Calculated properties

Compound; Space group; System; Method; Remark; Result; experiment
TiMn2S6; P-3m1; -; DFT-r2SCAN; doubtful: it includes the strain energy of another functional's geometry; E_form -1.0 eV per atom; -
Pd4Zn3Al; I4/mmm; -; PET-OMat-S (machine-learned potential); without LO-TO splitting; highest-frequency Γ mode without LO–TO splitting 259 cm⁻¹; -
Al3GaS3Se3; R3; -; HSE12s; -; "calculated Eg^dir 2.185 eV; reciprocal of the direction-averaged inverse hole effective mass 0.861 m0"; -
Zr2AuAs4; P-4m2; on the lattice of Zr2CuAs4; DFT-r2SCAN; -; calculated Eg 0.0 eV; -
CaAg3Ga2; Cmmm; -; DFT-HSE06; -; E_form -0.3 eV per atom; -
AuCuHgSiS4; I-4; -; HISS; -; volume 20 Å³ per atom; -
In3Ga2As4P; Cm; -; DFT-r2SCAN; -; "reciprocal of the direction-averaged inverse hole effective mass 0.079 m0; ω_max(Γ) of the simulation cell 323.4 cm⁻¹; mixing enthalpy with respect to Imm2 Ga5As4P and Imm2 In5As4P 20.24 meV per atom"; -
MgLu3O; Pm-3m; (111) biaxial strain, ε = +1%; SCAN+rVV10; -; volume 20 Å³ per atom; -
YCrO3; R-3c; -; DFT-PBEsol; not the ground state; magnetic moment per atom 0.6 μB/atom; -
CuInZrSe3; P21/m; -; DFT-r2SCAN; -; reciprocal of the direction-averaged inverse hole effective mass 0.386 m0; -
Co9CuPd2; Immm; -; EAM (force field); -; "G_Hill 53.54 GPa; VRH Young's modulus 145.1 GPa; ω_max(Γ) of the simulation cell 286.6 cm⁻¹; mixing enthalpy with respect to I4/mmm Co3Pd and I4/mmm Co3Cu 3.013 meV per atom; Poisson's ratio (Hill) 0.356; longitudinal sound velocity vl (polycrystalline) 5.057 km s⁻¹"; -
Hf2RuPd; Fm-3m; -; r2SCAN-L; -; volume 18 Å³ per atom; -
Fr2MgH4; I4/mmm; -; DFT-r2SCAN; -; electron effective mass 0.40 m0; -
AuCuIn2S4; I-4; -; PET-OMAD-S (machine-learned potential); -; min. optical phonon freq. at Γ (imag. as negative) -32.50 cm⁻¹; -
Hf2PdN; R3m; -; r2SCAN+rVV10; -; volume 15 Å³ per atom; -
CrB-type ZrAl; -; -; DFT (LDA); -; volume 19 Å³ per atom; -
LiRhPdZn; F-43m; -; PET-OMAD-S (machine-learned potential); -; volume 13 Å³ per atom; -
AlBN2; Pmn21; (100) biaxial strain, ε = +1%; DFT-PBEsol; -; "energy difference ΔE with respect to the unstrained lattice 3.089 meV per atom; mean in-plane stress (negative in compression) 6.234 GPa"; -
La2MnZnN; P4/mmm; -; AM05; -; magnetic moment per atom 0.0 μB/atom; -
Li2PbF6; P-31m; -; DFT-r2SCAN; -; "lattice thermal conductivity at 300 K, averaged over x, y and z 4.144 W/m·K; κL (⊥ c, 300 K) 3.805 W/m·K; lattice thermal conductivity in the c direction at 300 K 4.821 W/m·K; mean phonon thermal conductivity κph at 300 K, excluding phonon-isotope scattering 4.149 W/m·K"; -
Mn2SnO4; Cmmm; -; PBEsol+SOC; doubtful; reciprocal of the direction-averaged inverse hole effective mass 1.001 m0; -
delafossite PdCoO2; R-3m; -; DFT-r2SCAN; -; volume 10 Å³ per atom; -
Ti3Nb3C4N2; P4mm; -; DFT-PBEsol; -; "electronic density of states near the Fermi level (within about 0.4 eV) 0.369 states/eV per atom; G_Hill 202.8 GPa; VRH Young's modulus 497.1 GPa; C11 563.6 GPa; C12 226.0 GPa; C13 116.4 GPa"; -
Ta2W2Cu; I4/mmm; -; PET-OMat-S (machine-learned potential); -; incompressibility 223 GPa; -
Zr2VAlN2; Imm2; in the Ti2VAlN2 lattice; DFT-HSE06; doubtful: the average over energy may be far from the value at the Fermi level itself, and can even change the other way; electronic density of states near the Fermi level (within about 0.2 eV) 0.412 states/eV per atom; -
Cs2CuCl; Cmcm; -; PET-MAD-S 1.6 (machine-learned potential); -; "G_Hill 5.97 GPa; VRH Young's modulus 15.08 GPa; Poisson's ratio (Hill) 0.262; longitudinal sound velocity vl (polycrystalline) 2.278 km s⁻¹; aggregate shear-wave velocity VS 1.293 km s⁻¹; elastic-constant Debye temperature TD 122.8 K"; -
RhCo4; I4/m; -; r2SCAN+rVV10; -; "electronic density of states near the Fermi level (within about 0.4 eV) 0.832 states/eV per atom; spin polarization near EF -65.03 %; maximum spin magnetic moment on a single atom 2.010 μ_B"; -
HfZr2TiO8; Cmmm; -; PET-OMAD-S (machine-learned potential); -; incompressibility 209 GPa; -
MnNiO2; Cmmm; -; DFT-HSE06; doubtful; calculated Eg 1.1 eV; -
KSbF6; R-3; -; DFT-PBEsol; doubtful; reciprocal of the direction-averaged inverse hole effective mass 7.606 m0; -
Si-III; -; at p = 2 GPa; SG4; -; volume 17 Å³ per atom; Si (Ia-3) at ambient pressure: volume 18.26 Å³/atom (diffraction)
MoPtCu; P-6m2; -; PET-OMAD-S (machine-learned potential); without LO-TO splitting; highest-frequency Γ mode without LO–TO splitting 263 cm⁻¹; -